Simulation summary

## Mg$_{3}$RbKGeP$_{4}$ [P2], +2.4% uniaxial strain parallel to [001]
r²SCAN results
minimum optical phonon frequency ω$_{min}$ at the Γ point (imaginary modes negative): 48.97 cm^-1

## Al$_{2}$AgMgSr [Imm2]
GGA-PBEsol results
D(E) averaged from about 0.2 eV below to about 0.2 eV above E$_{F}$: 0.520 states/eV per atom
G$_{VRH}$: 26.69 GPa
E$_{VRH}$: 68.75 GPa
polarization-averaged intraband plasma energy: 5.182 eV
ρ$_{0λ}$ averaged over transport directions: 13.11 10⁻¹⁶ Ω m²
isotropic Poisson ratio (VRH): 0.288

## Mo$_{2}$W$_{3}$Ta$_{2}$ [R$\bar{3}$m]
PET-MAD-S 1.6 (machine-learned potential) results
mean atomic volume: 16 A^3/atom

## Ca$_{3}$NBi [P6$_{3}$/mmc]
HSE06 results
formation energy per atom: -1.0 eV atom⁻¹

## Pd$_{4}$Si [Cmmm]
r2SCAN+SOC results
calculated bandgap: 0.0 eV

## GaRhF6 [R-3]
GGA-PBEsol results
static dielectric constant: 6

## ZrCoZn [Cmcm]
MACE-MPA-0 (machine-learned potential) results
bulk modulus B: 141 GPa

## MgMnGe [P4/nmm]
rev-vdW-DF2 results
D(E) averaged from about 0.4 eV below to about 0.4 eV above E$_{F}$: 0.575 states/eV per atom
spin polarisation near the Fermi level: -13.35 %
largest atomic spin magnetic moment: 2.086 μ_B
experiment: ordered moment 3.3 μB (powder, for Mn, 2 K, neutron diffraction)

## Cu3Au-type Ir$_{3}$Hf, sheared by +2.25% between the [001] and [110] axes
HISS results
minimum optical phonon frequency ω$_{min}$ at the Γ point (imaginary modes negative): 144.4 cm^-1

## Ru$_{3}$As$_{10}$P$_{2}$ [P$\bar{1}$]
SevenNet-l3i5 (machine-learned potential) results
aggregate shear-wave velocity V$_{S}$: 2.290 km/s
θ$_{D}$^el: 288.4 K

## MgZnIn [F-43m]
GGA-PBEsol results
remark: without LO-TO splitting
highest-frequency Γ mode without LO–TO splitting: 207 cm^-1

## Ta2Ni3Ir [R-3m]
SevenNet-l3i5 (machine-learned potential) results
minimum optical phonon frequency ω$_{min}$ at the Γ point (imaginary modes negative): 32.69 cm^-1

## CuW$_{2}$Ta$_{2}$ [C2/m]
PET-MAD-S 1.6 (machine-learned potential) results
bulk modulus B: 192 GPa

## Sc$_{5}$SbP$_{4}$ [Immm]
LDA results
formation energy per atom: -1.5 eV atom⁻¹

## AgZnY$_{6}$ [I4/mmm]
MACE-MPA-0 (machine-learned potential) results
formation energy per atom: -0.1 eV atom⁻¹

## NaBiSTe [R3m]
GGA-PBEsol results
calculated minimum direct energy gap: 1.433 eV

## Zr$_{5}$Hf$_{3}$S$_{4}$ [Cm]
HSE06 results
calculated bandgap: 0.0 eV

## InAl4P3Sb2 [R3m]
r²SCAN results
minimum optical phonon frequency ω$_{min}$ at the Γ point (imaginary modes negative): 40.93 cm^-1
directionally averaged lattice thermal conductivity κ$_{L}$ at 300 K: 20.41 W/mK
basal-plane (⊥ c) lattice thermal conductivity at T = 300 K: 25.36 W/mK
isotopically pure lattice thermal conductivity κ$_{pure}$ at 300 K, averaged over x, y and z: 20.58 W/mK

## Ga$_{2}$Cu$_{2}$STe$_{3}$ [C2], (001) biaxial strain, ε = +1%
HSE06 results
mean atomic volume: 26 A^3/atom

## Ba3GeO5 [P-43m]
SevenNet-l3i5 (machine-learned potential) results
minimum optical phonon frequency ω$_{min}$ at the Γ point (imaginary modes negative): 57.62 cm^-1

## Be$_{3}$Fe [P4/mmm], +1.6% strain along [110], no Poisson relaxation
r²SCAN results
remark: not the ground state
D(E) averaged from about 0.4 eV below to about 0.4 eV above E$_{F}$: 0.342 states/eV per atom
highest zone-center phonon frequency of the computed cell: 605.8 cm^-1
largest atomic spin magnetic moment: 1.733 μ_B
strain-induced change in total energy: 2.001 meV/atom
uniaxial stress (tension positive): 4.640 GPa

## Al$_{2}$NP [Pmc2$_{1}$], under 12 GPa pressure
PET-OMAD-S (machine-learned potential) results
mean atomic volume: 14 A^3/atom

## Sc3PdO [I4/mcm]
LDA results
D(E) averaged from about 0.2 eV below to about 0.2 eV above E$_{F}$: 0.933 states/eV per atom

## ZnScZr2 [P4mm], on the lattice of MgScZr2
r²SCAN results
D(E) averaged from about 0.2 eV below to about 0.2 eV above E$_{F}$: 1.180 states/eV per atom
average v$_{F}$: 2.018 10⁵ m/s
polarization-averaged intraband plasma energy: 2.791 eV
ab-plane unscreened plasma frequency: 3.112 eV
Drude plasma frequency for light polarized along c: 1.999 eV
ρ$_{0λ}$ averaged over transport directions: 17.03 10⁻¹⁶ Ω m²